We ran MACE-MPA-0 (machine-learned potential) on ZrGeO4 (Cmmm) (-1.5% biaxial strain in the (001) plane) and found that its volume is 11.3 Å³ per atom. When unstrained ZrGeO4 (I41/a) is measured, the volume is 10.41 Å³/atom (diffraction).